Ga2InTe2Se (space group Cm, no. 8), (001)-plane biaxial strain: +3%, cell clamped out of plane | HSE06+D3(BJ) | calculated band gap: 1.51 eV
PbLaO2Cl (space group P2_1/m, no. 11) | HSE12 | calculated band gap: 4.56 eV
iron thiogallate (space group P-42m, no. 111) | HSE12s (remark: not the ground state) | calculated band gap: 2.71 eV
AlGa3Sb3As (space group Pm, no. 6) | HSE06 | calculated band gap: 0.32 eV
SrKCO3F (space group P-6m2, no. 187), (0001)-plane biaxial strain: -3%, cell clamped out of plane | PBEsol | calculated band gap: 4.28 eV [experiment: unstrained SrKCO3F (P-6m2): optical gap 6.36 eV (single crystal, UV transmission cut-off wavelength)]
Hf4Al2CF (space group P-3m1) | LDA | calculated band gap: 0.00 eV
Al3Co2 (space group P-3m1, no. 164) | HSE06 | calculated band gap: 0.00 eV
CdMn4Nb (space group F-43m, no. 216), lattice fixed to that of NbMn4In | HSE06 | calculated band gap: 0.00 eV
Al2PAs (space group Pmc21), at 6 GPa | LDA | calculated band gap: 1.52 eV
copper(I) tetracyanoborate (space group P-43m, no. 215), biaxial ε∥ = -1.6%, (001) plane | evGW@r2SCAN | calculated band gap: 6.29 eV
RhOsFeGe (space group F-43m, no. 216) | HSE06 | calculated band gap: 0.00 eV
ZrMo2N3 (space group R32) | HSE06 | calculated band gap: 0.00 eV
ZnHg2PbTe4 (space group P3m1, no. 156) | HSE06 | calculated band gap: 0.76 eV
Sc4La (space group I4/m) | HSE06 | calculated band gap: 0.00 eV
Y2Sr3O6 (space group I4/mmm, no. 139) | r2SCAN | calculated band gap: 3.23 eV
wurtzite ZnTe (space group P63mc) | PBEsol | calculated band gap: 1.27 eV [experiment: ZnTe (P63mc): band gap 2.3 eV (nanostructure, micro-photoluminescence of single nanowires at room temperature)]
lithium peroxide (space group C2/m, no. 12), -3.6% uniaxial strain parallel to [010] | HSE06 | calculated band gap: 4.80 eV [experiment: unstrained LiO (P63/mmc): optical gap 3.0 eV (powder, 295 K, UV/Vis diffuse reflectance)]
InB4NP4 (space group R3m, no. 160) | GFN1-xTB (tight binding) | calculated band gap: 0.00 eV
RbCsAg3AuAs2 (space group Cm), on the lattice of RbCsAg3AuP2 | HISS+SOC | calculated band gap: 1.59 eV
chalcopyrite cadmium germanium phosphide, biaxial ε∥ = -2%, (110) plane | r2SCAN+D3(BJ) | calculated band gap: 1.38 eV [experiment: unstrained CdGeP2 (I-42d): band gap 1.8 eV]
Cu2GeSeTe2 (space group Cm) | HSE06 | calculated band gap: 0.00 eV
SnGaSe3 (space group P-31m, no. 162), biaxial ε∥ = -0.75%, (0001) plane | HISS | calculated band gap: 0.86 eV
SrGeAs2O8 (space group C2/m, no. 12), lattice fixed to that of SrGeP2O8 | HSE06 | calculated band gap: 5.37 eV
Pb2Sn3Si3 (space group P3m1, no. 156) | PBEsol+D3(BJ) | calculated band gap: 0.00 eV